Simulation summary

Compound; Symmetry; System; Method; Result; measured
C52H32N6; P-1; pressurized to 0.5 GPa; HSE06+D3; V/N 9.9 Å³ per atom; C52H32N6 (P-1) at ambient pressure: volume 10.63 Å³/atom (295 K, diffraction)
Ag9Cu; C2/m; -; DFT-PBEsol; V/N 16.1 Å³ per atom; -
BrCl5Cs2Ru; I4mm; +0.75% [100] uniaxial strain; AM05; "density of states N(E) averaged over approximately EF ± 0.2 eV 0.770 states/eV per atom; spin polarization P close to the Fermi level -99.99 %; max. atomic spin moment ms 1.412 Bohr magnetons"; -
CoMn4Ta5; P4/mmm; -; DFT-HSE06; computed E_gap 0.00 eV; -